{"compound": "CrC6O6", "space_group": "Pnma, No. 62", "experiment": "volume = 14.88 Å³/atom (11 K, diffraction)", "method": "HSEsol", "V/N [Å^3/atom]": 17.7}
{"compound": "KZn4(BO3)3", "space_group": "P2/c, No. 13", "experiment": "volume = 12.70 Å³/atom (diffraction)", "method": "MS2", "V/N [Å^3/atom]": 12.7}
{"compound": "L12 PdAu3", "method": "OFR2", "V/N [Å^3/atom]": 16.5}
{"compound": "Co4Nb2O9", "space_group": "P-3c1", "experiment": "volume = 10.96 Å³/atom (diffraction)", "method": "BLYP", "V/N [Å^3/atom]": 11.3}
{"compound": "orthorhombic As2O5", "experiment": "volume = 12.07 Å³/atom (diffraction)", "method": "DFT-r2SCAN", "V/N [Å^3/atom]": 12.3}
{"compound": "Ag2PdO2", "space_group": "Immm, No. 71", "experiment": "volume = 13.56 Å³/atom (diffraction)", "method": "DFT-HSE06", "V/N [Å^3/atom]": 14.0}
{"compound": "FeGe2", "space_group": "I4/mcm, No. 140", "method": "LAK", "V/N [Å^3/atom]": 15.2}
{"compound": "antifluorite Na2Se", "experiment": "volume = 26.31 Å³/atom (diffraction)", "method": "DFT-PBE", "V/N [Å^3/atom]": 26.8}
{"compound": "skutterudite CoAs3", "experiment": "volume = 17.20 Å³/atom (diffraction)", "method": "optB86b-vdW", "V/N [Å^3/atom]": 17.3}
{"compound": "YFe3", "space_group": "R-3m, No. 166", "method": "DFT-PBEsol", "V/N [Å^3/atom]": 14.2}
{"compound": "KAsSe2", "space_group": "Cc, No. 9", "experiment": "KAsSe2 (P1): volume = 30.79 Å³/atom (diffraction)", "method": "DFT-PBEsol", "V/N [Å^3/atom]": 30.6}
{"compound": "CaV2O6", "space_group": "C2/m, No. 12", "method": "PBE+D3", "V/N [Å^3/atom]": 13.9}
{"compound": "delta-Er2S3", "space_group": "P2_1/m, No. 11", "experiment": "volume = 22.95 Å³/atom (diffraction)", "method": "MS2", "V/N [Å^3/atom]": 22.8}
{"compound": "B2 MgAg", "space_group": "Pm-3m", "experiment": "volume = 18.16 Å³/atom (diffraction)", "method": "SCAN", "V/N [Å^3/atom]": 17.5}
{"compound": "Zn2In2S5", "space_group": "R3m, No. 160", "experiment": "volume = 22.00 Å³/atom (diffraction)", "method": "HSEsol", "V/N [Å^3/atom]": 21.5}
{"compound": "CsSc(SeO3)2", "space_group": "Pnma, No. 62", "experiment": "volume = 17.12 Å³/atom (298 K, diffraction)", "method": "AM05", "V/N [Å^3/atom]": 18.1}
{"compound": "alpha-Al2O3", "space_group": "R-3c", "experiment": "volume = 8.47 Å³/atom (diffraction)", "method": "rVV10", "V/N [Å^3/atom]": 8.8}
{"compound": "KInS2", "space_group": "C2/c, No. 15", "experiment": "volume = 27.91 Å³/atom (diffraction)", "method": "revTPSS", "V/N [Å^3/atom]": 28.8}
{"compound": "orthorhombic GdMnO3", "experiment": "volume = 11.59 Å³/atom (diffraction)", "method": "rVV10", "V/N [Å^3/atom]": 11.9}
{"compound": "delta-AuSn", "experiment": "volume = 22.35 Å³/atom (diffraction)", "method": "PBE0", "V/N [Å^3/atom]": 23.1}
{"compound": "HgCdSBr", "space_group": "Cmmm, No. 65", "method": "DFT-r2SCAN", "V/N [Å^3/atom]": 27.8}
{"compound": "PbCl2-type ThS2", "space_group": "Pnma", "experiment": "volume = 22.29 Å³/atom (diffraction)", "method": "DFT-HSE06", "V/N [Å^3/atom]": 22.3}
{"compound": "Tl3PS4", "space_group": "Pnma", "experiment": "volume = 26.53 Å³/atom (diffraction)", "method": "r2SCAN+rVV10", "V/N [Å^3/atom]": 26.5}
{"compound": "Cd4As2I3", "space_group": "Pa-3, No. 205", "experiment": "volume = 30.46 Å³/atom (diffraction)", "method": "DFT-r2SCAN", "V/N [Å^3/atom]": 31.5}
{"compound": "Li2In2GeSe6", "space_group": "Cc, No. 9", "experiment": "volume = 25.68 Å³/atom (296 K, diffraction)", "method": "DFT-r2SCAN", "V/N [Å^3/atom]": 26.5}
{"compound": "Mg2Cu", "space_group": "Fddd", "experiment": "volume = 18.22 Å³/atom (diffraction)", "method": "revPBE+D3", "V/N [Å^3/atom]": 16.7}
{"compound": "L21 Ni2HfAl", "method": "r2SCAN+D3", "V/N [Å^3/atom]": 13.6}
{"compound": "EuRu4Sb12", "space_group": "Im-3, No. 204", "method": "BLYP", "V/N [Å^3/atom]": 26.1}
{"compound": "bcc Fe", "space_group": "Im-3m", "experiment": "volume = 11.64 Å³/atom (10 K, diffraction)", "method": "HSE06+D3", "V/N [Å^3/atom]": 11.9}
{"compound": "Cu2ZnSiS4", "space_group": "Pmn2_1, No. 31", "experiment": "volume = 18.26 Å³/atom (296 K, diffraction)", "method": "AM05", "V/N [Å^3/atom]": 17.6}
{"compound": "Rb2TeI6", "space_group": "Fm-3m, No. 225", "method": "DFT-PBEsol", "V/N [Å^3/atom]": 42.4}
{"compound": "Mg2Pb", "space_group": "Fm-3m, No. 225", "experiment": "volume = 26.62 Å³/atom (diffraction)", "method": "optB88-vdW", "V/N [Å^3/atom]": 27.2}